crystal  symmetry  case  theory  remark  result  experiment
KLi2SbSe4  I-42m  (100) surface, 10.5 Å film  HSE12  -  calculated E<sub>g</sub> (direct) 2.862 eV  -
Y<sub>4</sub>RuIr<sub>2</sub>  R-3m  neutral Y-on-Ir antisite defect, 28-atom host supercell  r2SCAN  -  density of electronic states g(E) within roughly 0.4 eV on either side of the Fermi level 0.560 states/eV per atom  -
SrCaCr<sub>2</sub>O<sub>8</sub>(100) surface  I-4m2  11.1 Å thick film  HSEsol  -  calculated E<sub>g</sub> (direct) 4.008 eV  -
Ta<sub>2</sub>Cr<sub>2</sub>O<sub>11</sub>  R-3m  2D sheet, layer count 2  N12-SX  -  EA 6.22 eV  -
Sr<sub>3</sub>Pd<sub>4</sub>Sb<sub>4</sub>  Immm  -  MS-PBEl  -  density of electronic states g(E) within roughly 0.4 eV on either side of the Fermi level 0.456 states/eV per atom  -
Ta4Pt5Zn  P4/mmm  -  PBEsol  -  bulk modulus K 251 GPa  -
TiNi<sub>5</sub>As  P4/mmm  neutral As-on-Ni antisite defect (10-fold site), 28-atom simulation cell, with respect to the elemental phases  r2SCAN  -  E<sub>form</sub> 1.53 eV  -
MgZn<sub>7</sub>O<sub>8</sub>  Cm  neutral vacancy on the Zn sublattice (site 5 of 7), 32-atom host supercell  DD-RSH-CAM  -  calculated gap between the highest occupied and lowest unoccupied levels 1.725 eV; total spin moment m<sub>s</sub> of the cell 2 Bohr magnetons; largest on-site spin moment 0.688 Bohr magnetons  -
ZrAuIn(110) surface  F-43m  20.4 Å thick film  BLYP  doubtful: it includes the strain energy of another functional's geometry  surface formation energy 1.26 J/m2  -
Sc<sub>5</sub>IrNi<sub>4</sub>  P4/mmm  -  HSEsol+SOC  -  density of electronic states g(E) within roughly 0.2 eV on either side of the Fermi level 0.455 states/eV per atom  -
Cu<sub>3</sub>Nb<sub>2</sub>O<sub>8</sub>  P-1  Sc incorporated on the Cu sublattice (site 2 of 2), 16.7% Sc doping  HSE06  not the ground state; doubtful  calculated largest eigenvalue gap in the neighborhood of the Fermi level 1.946 eV  Cu3Nb2O8 (P-1): band gap 2.5 eV (film, 145 nm, 295 K, UV-vis absorption edge)
Ba4PI5  P-1  Cl substituting for I (site 3 of 3), 1 in 15  r2SCAN+D3(BJ)  doubtful: it includes the strain energy of another functional's geometry  substitution energy -0.90 eV  -
LiCd<sub>2</sub>GaSe<sub>2</sub>S<sub>2</sub>  Fmm2  -  LDA  doubtful: it includes the strain energy of another functional's geometry  ΔH<sub>mix</sub> relative to LiCd<sub>2</sub>GaS<sub>4</sub> (I-42m) and LiCd<sub>2</sub>GaSe<sub>4</sub> (I-42m) 4.727 meV/atom  -
InGa<sub>4</sub>Sb<sub>5</sub>(100) surface  Imm2  4.4 Å thick film  SevenNet-l3i5 (machine-learned potential)  -  surface formation energy 0.34 J/m2  -
Bi2O2Te  I4/mmm  Mg substituting for Bi, 10% Mg  r2SCAN  -  length of lattice vector a 3.948 angstrom; unit cell dimension c 13.01 angstrom; average distance from the dopant site to its 4 nearest neighbors 2.053 angstrom; ΔV<sub>atom</sub>/V<sub>atom</sub> -0.340 %  -
Hf<sub>5</sub>Se<sub>6</sub>Te<sub>4</sub>  Cm  2D sheet, 1 ML  r2SCAN+D3(BJ)  -  ionisation energy 5.05 eV  -
V5Mo3  P4/mmm  (110) surface, 8.5 Å film  HISS  -  density of electronic states g(E) within roughly 0.2 eV on either side of the Fermi level 0.664 states/eV per atom  -
YScZn<sub>6</sub>  P4/mmm  neutral vacancy on the Zn sublattice (next to 2 Sc, 4 Y and 8 Zn), 32-atom host supercell  BLYP  -  density of electronic states g(E) within roughly 0.4 eV on either side of the Fermi level 0.346 states/eV per atom  -
YAgAl(10-10) surface  P-62m  6.2 Å thick film  HSE06  -  calculated bandgap energy 0.00 eV  -
Rb<sub>4</sub>IrO<sub>4</sub>  C2/m  neutral vacancy on the Rb sublattice (6-fold site), 36-atom host supercell  r2SCAN0  doubtful: the k-mesh, or the interpolation on it, may be too coarse  calculated gap between the highest occupied and lowest unoccupied levels 0.542 eV  -
Pb<sub>5</sub>GeSe<sub>6</sub>  P-62m  -  HSE06  -  E<sub>f</sub> -0.41 eV/atom  -
Sr<sub>4</sub>Hf<sub>2</sub>Ti<sub>2</sub>O<sub>11</sub>  Pm  -  r2SCAN+D3(BJ)-ATM  -  density of electronic states g(E) within roughly 0.4 eV on either side of the Fermi level 0.224 states/eV per atom  -
La<sub>4</sub>BBrCl<sub>4</sub>(010) surface  C2/m  8.2 Å thick film  r2SCAN  -  surface formation energy 0.65 J/m2  -
Co<sub>2</sub>Cu<sub>2</sub>In<sub>2</sub>BiSb  Pm  -  r2SCAN+rVV10  -  volume 16.9 Å^3/atom  -
Hf<sub>2</sub>Ta<sub>3</sub>V<sub>2</sub>C<sub>7</sub>  R3m  -  r2SCAN+rVV10  -  density of electronic states g(E) within roughly 0.4 eV on either side of the Fermi level 0.338 states/eV per atom  -
Nb<sub>3</sub>B<sub>2</sub>(101) surface  P4/mbm  4.3 Å thick film  PBEsol  -  surface formation energy 3.57 J/m2  -
K<sub>2</sub>Mg<sub>2</sub>AsBi  P4mm  Ca incorporated on the Mg sublattice, 1 out of 8  r2SCAN  -  calculated largest eigenvalue gap in the neighborhood of the Fermi level 1.156 eV; calculated gap between the highest occupied and lowest unoccupied levels 1.156 eV  -
In6SnP4As2Sb  C2  far pair  r2SCAN  -  length of lattice vector a 6.123 angstrom; lattice constant b 42.29 angstrom; unit cell dimension c 6.122 angstrom; minimum Sn–Sn separation 7.378 angstrom  -
IrRh<sub>2</sub>Pt(11-20) surface  R-3m  8.1 Å thick film  r2SCAN+SOC  -  electron work function 4.84 eV  -
MnFe<sub>2</sub>PtNi<sub>2</sub>  P4mm  neutral vacancy on the Fe sublattice (next to 4 Fe, 4 Ni and 4 Pt), 54-atom host supercell  vdW-DF2  not the ground state  density of electronic states g(E) within roughly 0.4 eV on either side of the Fermi level 1.104 states/eV per atom; spin polarisation of the electronic states near the Fermi level -40.95 %; total spin moment m<sub>s</sub> of the cell 91.13 Bohr magnetons; largest on-site spin moment 3.371 Bohr magnetons  -
NaLi<sub>3</sub>B<sub>4</sub>C<sub>4</sub>  P-6m2  -  HSEsol  -  bulk modulus K 158 GPa  -
Zr<sub>3</sub>Au<sub>2</sub>Zn<sub>4</sub>  -  (001)-oriented slab, film thickness ca. 14 Å, Miller–Bravais indices {10-11} in the hexagonal parent, Cu substitution at the outermost Zn positions  PBEsol  -  density of electronic states g(E) within roughly 0.2 eV on either side of the Fermi level 0.631 states/eV per atom  -